compound & symmetry & system & method & remark & result & lab value \\
\hline
NaCl-type KI & - & - & r2SCAN0 & - & ω_max(Γ) with LO-TO splitting 137 cm^-1; zone-center LO phonon frequency 137 cm^-1 & zone-centre LO phonon 141 cm⁻¹ (rock salt) \\
KNb3O8 & Cmcm & - & revPBE & - & atomic volume 16.2 Å3/atom & volume 14.91 Å³/atom (diffraction) \\
rocksalt EuTe & - & - & revPBE & - & TO phonon wavenumber at the Brillouin zone centre 101 cm^-1 & zone-centre TO phonon 102.3 cm⁻¹ (IR measurements) \\
europium cadmium phosphide EuCd₂P₂ & P-3m1 & - & HSE06+D3 & - & enthalpy of formation -0.74 eV/atom & - \\
platinum boride Pt₂B & P6₃/mmc & - & rVV10 & - & atomic volume 13.4 Å3/atom & - \\
Pr₂Te₄O₁₁ & C2/c & - & rVV10 & - & cell parameter a 12.881 Å; cell parameter along the b axis 5.314 Å; unit cell dimension c 16.511 Å; ∠(a, c) 106.51 deg & - \\
Co-Ti-Ga compound Co₂TiGa & Fm-3m & - & PBE+D3 & - & cell parameter a 5.765 Å & a = 5.844 Å (diffraction) \\
C15 LuFe2 & Fd-3m & - & DFT (r2SCAN) & - & cell parameter a 7.239 Å & a = 7.215 Å (MgCu2 type) \\
rubidium copper chloride Rb₂CuCl₄ & Cmce & - & DFT (LDA) & - & enthalpy of formation -1.55 eV/atom & - \\
rocksalt BaO & - & - & HSEsol & - & static k value 58.3 & static permittivity 34 (at 248 and 333 K, 600 MHz) \\
skutterudite CoAs₃ & Im-3 & - & optB88-vdW & without LO-TO splitting & highest Γ-point phonon frequency 302 cm^-1 & - \\
Eu₂ZnGe₂OS₆ & P-42₁m & - & HSEsol & - & magnetic moment per atom 1.17 Bohr magnetons per atom & - \\
triclinic CuWO₄ & P-1 & - & optB88-vdW & - & local spin moment on Cu 0.57 μ_B & ordered moment 0.67 μB (for Cu) \\
rocksalt AgBr & Fm-3m & geometry optimized with r2SCAN & B3LYP & - & computed energy band gap 2.32 eV & band gap 2.6 eV (NaCl structure, 298 K) \\
spinel CuV₂S₄ & - & - & BLYP & - & enthalpy of formation -0.80 eV/atom & - \\
potassium palladium selenide K₂PdSe₁₀ & Pbam & - & revPBE & it relaxed far from the starting structure & computed energy band gap 1.30 eV & - \\